Simulation summary

At the HSE06 hybrid DFT level, F1 H4 Na5 (space group R-3m) (-1% (0001) biaxial strain) shows a calculated band gap of 4.7 eV.
According to mBEEF, CrHgO2 (chromium mercury oxide) (space group R-3m) (++−− spin pattern) has a net magnetic moment of 0.0 μB/atom.
At the DFT (PBEsol) level, wolframite-type ScTaO4 shows a formation energy of -3.3 eV/atom.
According to DFT (PBEsol), the Cu-Co-Al compound Cu4CoAl5 (space group P4/mmm) has a volume of 13 Å³/atom.
At the r²SCAN+D3(BJ) level, SnPtS4 (tin platinum sulfide) (space group P-3m1) shows a calculated band gap of 0.7 eV.
According to HSE06+D3, C4H6N4O3Se2 (space group P-1) (at 1 GPa) has a calculated band gap of 4.2 eV.
At the rev-vdW-DF2 level, Pt1 Se3 Te1 Zr1 (space group Pm) (fixed HfZrSe3Te cell) shows a density of states within about 0.2 eV of the Fermi level of 0.266 states/eV per atom.
At the MACE-MPA-0+D3(BJ) (machine-learned potential) level, AuCl3 (gold chloride) (space group P21/c) (+2% (001) biaxial strain) shows a volume of 27 Å³/atom. Experimentally, unstrained AuCl3 (P21/c) has a volume of 26.81 Å³/atom (diffraction).
At the MACE-MPA-0 (machine-learned potential) level, Ba1 O6 Sb4 (space group P4/mmm) (fixed BaV4O6 cell) shows an elastic constant C44 of 27.94 GPa, a Poisson's ratio (Hill average) of 0.400, a longitudinal speed of sound in a polycrystal of 6.393 km/s, a transverse speed of sound in a polycrystal of 2.612 km/s and an elastic Debye temperature of 376.9 K.
At the M06-SX level, CaCu2SiTe3S (space group Pc) shows a calculated band gap of 2.4 eV.
According to CHGNet 0.3.0 (machine-learned potential), Ca6 O7 S1 Ta1 (space group F-43m) has a bulk modulus of 71 GPa.
At the r2SCAN meta-GGA level, HBr phase III (space group Cmc21) (under biaxial strain of +2.4% in the (001) plane, other dimensions fixed) shows a hole mass (harmonic mean over directions) of 1.315 m_e.
At the PET-OMAD-S (machine-learned potential) level, ZrNbPd2Si4 (zirconium niobium palladium silicide) (space group Pm) shows a lowest optical phonon at the zone centre (negative if imaginary) of 75.57 cm⁻¹.
At the WC level, BaZrF6 (barium zirconium fluoride) (space group Fm-3m) (-0.75% (110) biaxial strain) shows a calculated smallest direct gap of 7.115 eV.
At the DFT-LDA level, Sn4S6SeTe (space group R3m) shows a calculated smallest direct gap of 0.268 eV.
At the SevenNet-0 (machine-learned potential) level, Y3CoInS7 (space group P63) shows a formation energy of -1.4 eV/atom.
At the SCAN level, B4NPAs2 (space group P-4m2) shows a hole mass (harmonic mean over directions) of 0.280 m_e and a median energy of the optical transitions of 6.706 eV.
At the r2SCAN meta-GGA level, the Fe-Co-Ni compound Fe3Co3Ni (space group I4mm) (under biaxial strain of +2.4% in the (110) plane, other dimensions fixed) (remark: doubtful: the average over energy may be far from the value at the Fermi level itself, and can even change the other way) shows a density of states within about 0.2 eV of the Fermi level of 0.680 states/eV per atom.
At the r2SCAN meta-GGA level, RbMgCrCl6 (rubidium magnesium chromium chloride) (space group P312) (ferromagnetic (0001) sheets with alternating magnetization) shows a volume of 28 Å³/atom.
At the HSE06 hybrid DFT level, BaCr2O5 (barium chromium oxide) (space group Pmmn) (under uniaxial strain of +1.5% in the [001] direction) shows a calculated smallest direct gap of 2.845 eV, an energy relative to the unstrained cell of 0.518 meV/atom and a uniaxial stress, positive in tension of 0.797 GPa.
According to rev-vdW-DF2, TeAsBr (space group P3m1) (on the lattice of TeAsI) (remark: doubtful: two programs disagree under rev-vdW-DF2) has a mean electron effective mass of 0.21 m_e.
According to DFT (PBEsol), CaY2GaO (calcium yttrium gallium oxide) (space group P4/mmm) has an elastic constant C33 of 148.5 GPa, an elastic constant C44 of 54.09 GPa, a Poisson's ratio (Hill average) of 0.212, a longitudinal speed of sound in a polycrystal of 5.634 km/s, a transverse speed of sound in a polycrystal of 3.406 km/s and an elastic Debye temperature of 411.7 K.
At the DFT (PBEsol) level, BiHf5N4 (bismuth hafnium nitride) (space group C2/m) shows a volume of 16 Å³/atom.
At the HSE06+D3 level, CAsF5N2OSe2 (space group P21/c) shows a calculated band gap of 3.3 eV.